First-principles data

Experiment gives MnNiLa2O6 (P21/c) a saturation moment per atom of 0.439 μB (polycrystal, 5 K, magnetization up to 5 T). With r²SCAN, we obtain for monoclinic MnNiLa2O6 (P2_1/c) a net moment of 0.50 μB per atom.

Calculations on orthorhombic VSCl2 (Imm2) with r²SCAN+U+rVV10 yield a net moment of 0.00 μB per atom.

With r²SCAN, we obtain for rhombohedral SnCa3Te4 (R-3m) a net moment of 0.00 μB per atom.

Calculations on tetragonal BiK3O4 (I-42m) with GGA-PBE yield a net moment of 0.00 μB per atom.

With r²SCAN+rVV10, we obtain for tetragonal AlNiMn2 (I-4m2) a net moment of 0.22 μB per atom.

Calculations on triclinic MnV2O6H3 (P1) with r²SCAN+U+rVV10 (remark: the magnetic order is undecided) yield a net moment of 0.67 μB per atom.

With HSE, we obtain for rhombohedral GaLu3O6 (R-3) a net moment of 0.00 μB per atom.

With r²SCAN, we obtain for hexagonal Zn2AgSr2P3 (P6_3mc) a net moment of 0.00 μB per atom.

With r²SCAN, we obtain for trigonal Li5CuC6N6 (P31m) a net moment of 0.00 μB per atom.

Calculations on tetragonal ordered Cs0.5K0.5CdF3 (P4/mmm) with HSE yield a net moment of 0.00 μB per atom.

Calculations on monoclinic Zn9CaO10 (Cm) with r²SCAN yield a net moment of 0.00 μB per atom.

With GGA-PBE, we obtain for B2 IrSc (Pm-3m) a net moment of 0.00 μB per atom.